DFT results

Compound; Space group; System; Theory; Volume [Å³/atom]; experiment
cubic calcium lanthanum titanium oxide (CaLaTi₂O₆); Fm3̄m; -; r²SCAN; 11.8; -
tetragonal barium calcium hafnium oxide (Ba₂CaHf₃O₉); P4/mmm; -; GGA-PBE; 14.5; -
diamond-cubic Ge; Fd-3m; -; vdW-DF-cx; 23.6; volume 22.64 Å³/atom (298 K, diffraction)
cubic strontium titanium trioxide; -; -; rSCAN; 11.9; volume 11.91 Å³/atom (diffraction)
Co2Si; P63/mmc; at 6 GPa; PET-MAD-S 1.6 (machine-learned potential); 10.1; Co2Si (Pnma) at ambient pressure: volume 10.89 Å³/atom (diffraction)
trigonal tin platinum selenide (Sn₂PtSe₆); P3̄m1; -1.2% uniaxial strain along [11-20]; PET-MAD-S 1.6+D3(BJ) (machine-learned potential); 24.2; -
2H-tungsten(IV) selenide; -; -2.25% biaxial strain in the (0001) plane; rev-vdW-DF2; 20.2; unstrained WSe2 (P63/mmc): volume 20.15 Å³/atom (diffraction)
CoPt3Cu3; Imm2; +1.5% biaxial strain in the (001) plane; SevenNet-l3i5 (machine-learned potential); 13.7; -